Simulation summary

## Li2TiCrS4 (space group P2/m, No. 10)
PBEsol+DMFT results
computed band-gap energy: 0.00 eV

## K2IClF2 (space group I4mm, No. 107)
hybrid DFT (HSE06) results
highest phonon frequency at q = 0 for the cell used in the calculation: 351.0 cm^-1

## Cu2AsTe (space group P-6m2, No. 187)
AM05 results
density of electronic states g(E) within roughly 0.2 eV on either side of the Fermi level: 0.472 states/eV per atom
Fermi velocity averaged over the Fermi surface: 7.524 10⁵ m/s

## IrNiSi4 (space group R-3m, No. 166)
hybrid DFT (HSE06) results
formation enthalpy: -0.49 eV atom⁻¹

## Ga2SbTe3Se (space group Cm, No. 8)
DFT (PBEsol) results
remark: doubtful: the cell and its end members may not have kept one structure
excess enthalpy over a mechanical mixture of I4/m Ga2SbSe4 and I4/m Ga2SbTe4: -1.661 meV/atom

## TiMo2Ru3 (space group P4/mmm)
DFT (r2SCAN) results
formation enthalpy: -0.14 eV atom⁻¹

## BI3 (boron iodide) (space group P63/m, No. 176), 4 GPa
vdW-DF-C09 results
volume per atom: 29.5 A^3/atom
measured: BI3 (P63/m) at ambient pressure: volume 38.96 Å³/atom (diffraction)

## LaPd4Pt (space group Cmmm)
DFT-LDA results
computed band-gap energy: 0.00 eV

## ZrGa2 (space group P6/mmm)
SOGGA results
volume per atom: 17.1 A^3/atom
measured: ZrGa2 (Cmmm): volume 17.69 Å³/atom (diffraction)

## W5Ag (space group Cmmm, No. 65)
DFT (r2SCAN) results
a-axis lattice constant: 4.553 Å
b-axis length: 9.329 Å
c: 4.571 Å
ρ: 17.57 g/cc
average nearest-neighbor distance ⟨dNN⟩: 2.721 Å

## ScYAlN3 (space group P-3m1, No. 164)
PET-OMAD-S (machine-learned potential) results
volume per atom: 11.2 A^3/atom

## ScCa2BiO6 (space group R3), +2.25% shear strain between [0001] and [11-20]
WC results
computed band-gap energy: 2.38 eV

## Ga3SbN3As (space group P3m1, No. 156), constrained to the Ga3AlN3As lattice
r²SCAN+SOC results
density of electronic states g(E) within roughly 0.2 eV on either side of the Fermi level: 0.181 states/eV per atom

## Mg5Ag3 (space group Cmmm, No. 65)
r²SCAN+SOC results
computed band-gap energy: 0.00 eV

## La2NiN2 (space group I4/mmm)
DFT-LDA results
computed band-gap energy: 0.00 eV

## In2AlSbAs2 (space group Cm)
DFT (r2SCAN) results
ρ: 5.131 g/cc
average nearest-neighbor distance ⟨dNN⟩: 2.565 Å
a-axis lattice constant: 14.32 Å
b-axis length: 4.309 Å
c: 6.108 Å
β (conventional cell): 114.9 degrees

## ordered Cd0.25Zn0.75Te0.25Se0.75 (space group Pm, No. 6)
PET-MAD-S 1.6 (machine-learned potential) results
volume per atom: 25.5 A^3/atom

## WPd2 (space group Immm), +1% biaxial strain in the (001) plane
PET-MAD-S 1.6 (machine-learned potential) results
strain energy per atom: 4.328 meV/atom
⟨σ∥⟩ (tension positive): 4.536 GPa

## V3Ir5 (space group Amm2)
hybrid DFT (HSE06) results
volume per atom: 13.5 A^3/atom

## Be2Zn3S4Se (space group I-4m2, No. 119)
DFT (r2SCAN) results
εs: 8.2

## ZrVNi2Ge4 (space group P4mm)
DFT (PBEsol) results
density of electronic states g(E) within roughly 0.2 eV on either side of the Fermi level: 0.757 states/eV per atom
spin polarization P close to the Fermi level: -5.03 %
maximum site-projected spin moment: 0.256 Bohr magnetons

## Mg2InN (space group P63/mmc)
PET-MAD-S 1.6 (machine-learned potential) results
elastic stiffness constant C44: 20.13 GPa
isotropic Poisson ratio (VRH): 0.250

## ordered Mg0.25Cd0.25Hg0.5S (space group Cm, No. 8)
DFT (r2SCAN) results
remark: without LO-TO splitting
highest optical phonon frequency at Γ: 333 cm^-1

## IrLiIn2 (space group Fm-3m), on the lattice of IrRhIn2
WC results
density of electronic states g(E) within roughly 0.2 eV on either side of the Fermi level: 0.361 states/eV per atom
Fermi velocity averaged over the Fermi surface: 9.010 10⁵ m/s

## HfPd5Al (space group P4/mmm)
hybrid DFT (HSE06) results
density of electronic states g(E) within roughly 0.2 eV on either side of the Fermi level: 0.153 states/eV per atom

## HfNb (space group P21/m)
DFT (r2SCAN) results
computed band-gap energy: 0.00 eV
measured: HfNb (phase not stated): band gap 0 eV (a metal, no gap)

## Ru2C (space group Pnnm, No. 58)
hybrid DFT (HSE06) results
density of electronic states g(E) within roughly 0.4 eV on either side of the Fermi level: 0.601 states/eV per atom

## ordered ScTe0.5Se0.5 (space group P-6m2, No. 187)
PET-OMat-S (machine-learned potential) results
modulus of rigidity (Hill average): 34.24 GPa
isotropic Young's modulus in the Voigt–Reuss–Hill (VRH) scheme: 87.97 GPa
total energy with respect to the P63/mmc structure: 50.59 meV/atom
isotropic Poisson ratio (VRH): 0.284
vL (polycrystal): 4.631 km s⁻¹
transverse sound velocity vt of the polycrystalline aggregate: 2.542 km s⁻¹

## Na2ThAs2 (space group P-3m1, No. 164)
DFT (PBEsol) results
B0: 46 GPa

## Cs2CaCd2Te4 (space group C2/m, No. 12)
r²SCAN+D3(BJ)-ATM results
average electron effective mass: 0.42 m_e

## NaNO3 (sodium nitrate) (space group Pmmn, No. 59)
hybrid DFT (HSE06) results
computed band-gap energy: 4.78 eV

## ZrSi2C3 (space group P3m1, No. 156)
optB88-vdW results
remark: doubtful
mh* (harmonic average over directions): 0.906 m_e